DFT results

1. TiNbB3 (Cmcm): r²SCAN volume 10 Å³ per atom
2. SrZn4Ge3 (P4/mmm), (102) surface: r²SCAN work function 4.0 eV
3. Ti2WIn (P4/mmm): r²SCAN+rVV10 shear modulus 73 GPa, Young's modulus 190 GPa
4. Mg15Zn16SnS32 (I-4m2): r²SCANh formation energy -1.3 eV per atom
5. CaMg2F6 (P42/mnm): r²SCAN net magnetic moment 0.0 μB per atom
6. RhPt3 (I4/mmm): r²SCAN largest atomic moment 1.02 μB, magnetisation 0.41 T, size of the spin polarisation at Fermi level 6 %, lead of parallel spins over the best other order 54 meV per magnetic atom
7. GdCo3B2 (P6/mmm): r²SCAN volume 11 Å³ per atom [experiment: volume = 11.29 Å³/atom (diffraction)]
8. Cu2MgSiSe4 (Pmn21): HSE06 with spin-orbit coupling where it matters, at 300 K density-of-states mass of the holes in HSE06 0.81 mₑ
9. Cu8In7SbSe8S8(10-1) (C2): r²SCAN surface energy 0.4 J/m²
10. SmCo9Si4(110) (I4/mcm): BEEF-vdW, on RPBE's structures adsorption energy of H by BEEF-vdW -0.71 eV, adsorption energy of S by BEEF-vdW -2.64 eV, adsorption energy of H less that of S by BEEF-vdW 1.93 eV
11. CaCu5-type LaNi5(11-21) (P6/mmm), sites: 1: RPA, on RPBE's structures adsorption energy of NH3 in the RPA -0.96 eV
12. Ba3Ni (Cmmm): r²SCAN formation energy 0.1 eV per atom
13. HfNiRh2 (P4/mmm): r²SCAN formation energy -0.7 eV per atom
14. La6NbO12 (R-3): r²SCAN largest atomic moment 0.15 μB, magnetisation 0.04 T, size of the spin polarisation at Fermi level 100 %, lead of parallel spins over the best other order 11 meV per magnetic atom
15. rhombohedral ZnIn2S4 (R3m): r²SCAN+rVV10 volume 23 Å³ per atom [experiment: volume = 22.65 Å³/atom (diffraction)]
16. Sc7Cu2Te2 (Imm2): r²SCAN+rVV10 bulk modulus 76 GPa
17. MgPt5Si (P4/mmm): r²SCAN net magnetic moment 0.0 μB per atom
18. Ti8W56Ga (R3m), no spin: r²SCAN density 17.29 g/cm³, cohesive energy 7.42 eV/atom, states at Fermi level 0.413 per eV per atom
19. ThHg2 (P63/mmc): r²SCAN net magnetic moment 0.0 μB per atom
20. Hf3Ir5B2 (P4/mbm): PBEsol volume 14 Å³ per atom [experiment: volume = 14.25 Å³/atom (diffraction)]
21. Ge5Te6 (C2): HSE06 calculated band gap 0.4 eV
22. BaMg2Pt (Cmcm): r²SCAN+rVV10 volume 26 Å³ per atom
23. MgIrO4 (P21/c), neutral O vacancy: PBEsol change of the net moment by a vacancy 1.15 μB
24. InAsO3 (R3m), (11-20) surface: r²SCAN+rVV10 (remark: a learned potential puts a cut that couldn't be used 0.08 J/m² lower) semilocal electron affinity 4.34 eV, semilocal ionisation energy 7.86 eV
25. Sr(N3)2 (P21/m): r²SCAN+rVV10 bulk modulus 50 GPa [experiment: Sr(N3)2 (Fddd): bulk modulus = 49.1 GPa]
26. Ga7Te10 (R32), P_Te: r²SCAN+rVV10, against HSE06's band edges defect's donor level, below the conduction-band bottom 1.24 eV, defect's acceptor level, above the valence-band top 0.34 eV, defect's deepest level, from the nearer band edge 0.34 eV
27. Sr3Pd4Sb4 (Immm): r²SCAN shear modulus 37 GPa, Young's modulus 96 GPa
28. Rb2ZnSnSe4 (I-42m): r²SCAN shear modulus 14 GPa, Young's modulus 35 GPa
29. LiPd2Bi2 (P-6m2): r²SCAN bulk modulus 86 GPa
30. Cs2MnS2 (Ibam): r²SCAN+rVV10 calculated band gap 2.6 eV
31. LaPtIn(11-21) (P-62m): r²SCAN adsorption energy of H by r2SCAN -0.46 eV, adsorption energy of O by r2SCAN -2.03 eV, adsorption energy of H less that of O by r2SCAN 1.58 eV
32. SmThCN (R3m): r²SCAN volume 18 Å³ per atom